Computed values

- CuFeCoSnGe (#51), ↑↑↓↓: DFT-LDA maximum local spin moment 0.000 μ_B
- hexagonal cesium nickel fluoride (#194), FM ordering: HSE06 hybrid DFT maximum local spin moment 1.762 μ_B [experiment: CsNiF3 (P63/mmc): ordered moment 2.26 μB (for Ni, neutron diffraction)]
- vanadium monosulfide (VS) (#186), ↑↑↓↓: HSE06 hybrid DFT maximum local spin moment 2.517 μ_B
- sodium terbium oxide NaTbO2 (#166): HSE06 hybrid DFT maximum local spin moment 5.881 μ_B